Simulation summary

compound & space group & functional & result & expt. \\
\hline
2H-SnS2 & P-3m1 & PBEsol & rigidity modulus μ of the isotropic aggregate 17.3 GPa; isotropic Young's modulus 42.0 GPa; effective isotropic Poisson ratio 0.211; elastic constant C11 122 GPa; elastic constant C12 30.6 GPa; elastic constant C13 5.9 GPa & - \\
baddeleyite (zirconium dioxide) & - & SCAN & rigidity modulus μ of the isotropic aggregate 92.7 GPa; isotropic Young's modulus 239 GPa; effective isotropic Poisson ratio 0.288; elastic constant C11 337 GPa; elastic constant C12 166 GPa; elastic constant C13 97.9 GPa & shear modulus 97 GPa (monoclinic, polycrystal, extrapolated to zero porosity), Young's modulus 253 GPa (α), Poisson's ratio 0.3 (monoclinic, ceramic) \\
rutile manganese(II) fluoride & - & r2SCAN & rigidity modulus μ of the isotropic aggregate 28.2 GPa; isotropic Young's modulus 77.0 GPa; effective isotropic Poisson ratio 0.366; elastic constant C11 107 GPa; elastic constant C12 89.4 GPa; elastic constant C13 79.2 GPa & shear modulus 30.8 GPa (rutile, 298 K, Hill average from single-crystal elastic constants, ultrasonic pulse), Poisson's ratio 0.343 (rutile, 298 K, Hill average from single-crystal elastic constants, resonance), C11 105 GPa (single crystal, 200 K, ultrasonic velocity), C12 81.6 GPa (rutile, single crystal, ultrasonic light diffraction), C13 70.9 GPa (rutile, single crystal, ultrasonic light diffraction) \\
monoclinic manganese tetraboride (MnB4) & P21/c, No. 14 & PBE & rigidity modulus μ of the isotropic aggregate 240 GPa; isotropic Young's modulus 557 GPa; effective isotropic Poisson ratio 0.162; elastic constant C11 524 GPa; elastic constant C12 88.5 GPa; elastic constant C13 103 GPa & - \\
hexagonal close-packed ruthenium & - & PBE0 & rigidity modulus μ of the isotropic aggregate 240 GPa; isotropic Young's modulus 593 GPa; effective isotropic Poisson ratio 0.233; elastic constant C11 682 GPa; elastic constant C12 202 GPa; elastic constant C13 203 GPa & shear modulus 172 GPa, Young's modulus 411.88 GPa, Poisson's ratio 0.25 (hcp, 298 K, annealed), C11 562.6 GPa (hcp), C12 187.4 GPa (hexagonal, single crystal, 293 K, ultrasonic), C13 168 GPa \\
orthorhombic lithium metagermanate (Li2GeO3) & Cmc21, No. 36 & PBE0 & rigidity modulus μ of the isotropic aggregate 45.6 GPa; isotropic Young's modulus 113 GPa; effective isotropic Poisson ratio 0.242; elastic constant C11 135 GPa; elastic constant C12 43.3 GPa; elastic constant C13 45.3 GPa & - \\
orthorhombic chrome carbide & - & PBE+D3 & rigidity modulus μ of the isotropic aggregate 184 GPa; isotropic Young's modulus 467 GPa; effective isotropic Poisson ratio 0.271; elastic constant C11 521 GPa; elastic constant C12 233 GPa; elastic constant C13 242 GPa & shear modulus 182 GPa (polycrystal, ultrasonic interferometry), Young's modulus 380 GPa (orthorhombic), Poisson's ratio 0.28 \\
zinc-blende gallium arsenide & F-43m, No. 216 & rVV10 & rigidity modulus μ of the isotropic aggregate 37.9 GPa; isotropic Young's modulus 93.4 GPa; effective isotropic Poisson ratio 0.232; elastic constant C11 93.3 GPa; elastic constant C12 40.5 GPa; elastic constant C13 40.5 GPa & shear modulus 46.6 GPa, Young's modulus 118 GPa, Poisson's ratio 0.24, C11 118.1 GPa (zincblende, single crystal, pure), C12 53.8 GPa (cubic, single crystal) \\
ε-iron monosilicide & - & PBE+D3 & rigidity modulus μ of the isotropic aggregate 157 GPa; isotropic Young's modulus 386 GPa; effective isotropic Poisson ratio 0.230; elastic constant C11 427 GPa; elastic constant C12 144 GPa; elastic constant C13 144 GPa & shear modulus 116.5 GPa (ultrasonic interferometry with synchrotron X-rays), Young's modulus 310 GPa, C11 316.7 GPa (single crystal, 300 K), C12 113 GPa (single crystal, 300 K) \\
delta′-LiAl3 & Pm-3m, No. 221 & revPBE+D3 & rigidity modulus μ of the isotropic aggregate 54.9 GPa; isotropic Young's modulus 133 GPa; effective isotropic Poisson ratio 0.208; elastic constant C11 155 GPa; elastic constant C12 35.7 GPa; elastic constant C13 35.7 GPa & - \\
B2 cobalt aluminide & Pm-3m, No. 221 & OFR2 & rigidity modulus μ of the isotropic aggregate 134 GPa; isotropic Young's modulus 329 GPa; effective isotropic Poisson ratio 0.223; elastic constant C11 337 GPa; elastic constant C12 129 GPa; elastic constant C13 129 GPa & Young's modulus 294 GPa (B2) \\
orthorhombic Ba4Ru3O10 & Cmce, No. 64 & r2SCAN & rigidity modulus μ of the isotropic aggregate 48.4 GPa; isotropic Young's modulus 126 GPa; elastic constant C11 184 GPa; elastic constant C12 76.6 GPa; elastic constant C13 68.1 GPa; elastic constant C44 51.3 GPa & - \\
rutile tin dioxide & P42/mnm, No. 136 & r2SCANh & rigidity modulus μ of the isotropic aggregate 103 GPa; isotropic Young's modulus 266 GPa; effective isotropic Poisson ratio 0.297; elastic constant C11 267 GPa; elastic constant C12 184 GPa; elastic constant C13 160 GPa & shear modulus 101.8 GPa (rutile), Young's modulus 263 GPa (298 K), Poisson's ratio 0.29 (single crystal, Voigt-Reuss-Hill average of ultrasonic elastic constants), C11 261.7 GPa (single crystal), C12 177.2 GPa (cassiterite (rutile structure), 298 K), C13 155.5 GPa (single crystal) \\
bunsenite (nickel(II) oxide) & - & rev-vdW-DF2 & rigidity modulus μ of the isotropic aggregate 77.4 GPa; isotropic Young's modulus 206 GPa; effective isotropic Poisson ratio 0.332; elastic constant C11 366 GPa; elastic constant C12 125 GPa; elastic constant C13 125 GPa & shear modulus 90.77 GPa (single crystal, 298 K), Young's modulus 231.9 GPa (single crystal, 298 K), Poisson's ratio 0.28 (single crystal, 298 K), C11 271 GPa (298 K, ultrasonic), C12 125 GPa \\
cubic gadolinium gallium garnet (Gd3Ga5O12) & Ia-3d, No. 230 & revPBE+D3 & rigidity modulus μ of the isotropic aggregate 77.9 GPa; isotropic Young's modulus 200 GPa; effective isotropic Poisson ratio 0.286; elastic constant C11 255 GPa; elastic constant C12 107 GPa; elastic constant C13 107 GPa & shear modulus 88.25 GPa (garnet, single crystal, 298 K, Hill average of single-crystal constants, adiabatic, ultrasonic pulse), Young's modulus 222 GPa (garnet), Poisson's ratio 0.28 (garnet, single crystal), C11 285.9 GPa (garnet, single crystal, 293 K, sample labelled [110]), C12 116 GPa (garnet) \\
titanium tin carbide MAX phase & - & BEEF-vdW & rigidity modulus μ of the isotropic aggregate 92.8 GPa; isotropic Young's modulus 226 GPa; effective isotropic Poisson ratio 0.219; elastic constant C11 257 GPa; elastic constant C12 79.3 GPa; elastic constant C13 69.5 GPa & shear modulus 83.9 GPa, Young's modulus 207.4 GPa, Poisson's ratio 0.24 \\
titanite (calcium titanium silicate) & C2/c, No. 15 & vdW-DF-cx & rigidity modulus μ of the isotropic aggregate 68.0 GPa; isotropic Young's modulus 174 GPa; effective isotropic Poisson ratio 0.276; elastic constant C11 203 GPa; elastic constant C12 77.1 GPa; elastic constant C13 61.2 GPa & - \\
B2 TiCo & Pm-3m, No. 221 & PBEsol & rigidity modulus μ of the isotropic aggregate 61.4 GPa; isotropic Young's modulus 165 GPa; effective isotropic Poisson ratio 0.348; elastic constant C11 254 GPa; elastic constant C12 145 GPa; elastic constant C13 145 GPa & shear modulus 54 GPa, Young's modulus 143 GPa, C11 203 GPa (rectangular parallelepiped resonance), C12 129 GPa (rectangular parallelepiped resonance) \\
rutile germania & P42/mnm, No. 136 & r2SCAN0 & rigidity modulus μ of the isotropic aggregate 166 GPa; isotropic Young's modulus 418 GPa; effective isotropic Poisson ratio 0.255; elastic constant C11 375 GPa; elastic constant C12 209 GPa; elastic constant C13 200 GPa & shear modulus 150.8 GPa (rutile structure, 298 K, isotropic average), Young's modulus 378 GPa (tetragonal, isotropic average), Poisson's ratio 0.256 (rutile, 293 K, Hill average of single-crystal elastic constants, ultrasonic pulse), C11 337.2 GPa (single crystal, ultrasonics), C12 188.2 GPa (single crystal, ultrasonics), C13 187.4 GPa (single crystal, ultrasonics) \\
rock-salt calcium selenide & Fm-3m, No. 225 & r2SCAN+D4 & rigidity modulus μ of the isotropic aggregate 36.9 GPa; isotropic Young's modulus 89.9 GPa; effective isotropic Poisson ratio 0.218; elastic constant C11 120 GPa; elastic constant C12 19.5 GPa; elastic constant C13 19.5 GPa & - \\
Au & Fm-3m & r2SCAN+D4 & rigidity modulus μ of the isotropic aggregate 20.4 GPa; isotropic Young's modulus 58.9 GPa; effective isotropic Poisson ratio 0.440; elastic constant C11 178 GPa; elastic constant C12 154 GPa; elastic constant C13 154 GPa & shear modulus 28.5 GPa (polycrystal, hard drawn), Young's modulus 81 GPa (fcc, 293 K), Poisson's ratio 0.42 (fcc, as drawn), C11 186 GPa (fcc), C12 162 GPa (cubic, 298 K) \\
KNbO3 & Pm-3m & MS2 & rigidity modulus μ of the isotropic aggregate 123 GPa; isotropic Young's modulus 304 GPa; effective isotropic Poisson ratio 0.236; elastic constant C11 421 GPa; elastic constant C12 78.1 GPa; elastic constant C13 78.1 GPa & C11 255 GPa (cubic perovskite), C12 80 GPa (cubic perovskite) \\
cubic Laves phase GdAl2 & - & r2SCAN0 & rigidity modulus μ of the isotropic aggregate 69.0 GPa; isotropic Young's modulus 162 GPa; effective isotropic Poisson ratio 0.174; elastic constant C11 186 GPa; elastic constant C12 31.3 GPa; elastic constant C13 31.3 GPa & C11 169.3 GPa (4 K, measured elastic constants), C12 34.92 GPa (4 K, measured elastic constants) \\
tetragonal holmium phosphate (HoPO4) & I41/amd, No. 141 & rVV10 & rigidity modulus μ of the isotropic aggregate 65.1 GPa; isotropic Young's modulus 171 GPa; effective isotropic Poisson ratio 0.309; elastic constant C11 283 GPa; elastic constant C12 29.5 GPa; elastic constant C13 97.8 GPa & Young's modulus 170 GPa (polycrystal, 98% dense), Poisson's ratio 0.299 (polycrystal, 98% dense) \\